DFT results

MoWSe2Te2 in No. 187, 1/1 superlattice by DFT-LDA -> hole conductivity effective mass (directional harmonic mean) 0.589 m_e
Cs2SnGeBr6 in P4/mmm, 1 + 1 superlattice by r2SCAN meta-GGA -> calculated energy gap 0.24 eV; vs experiment: Cs2SnGeBr6 (alloy, Pm-3m): band gap 1.9 eV (diffuse reflectance)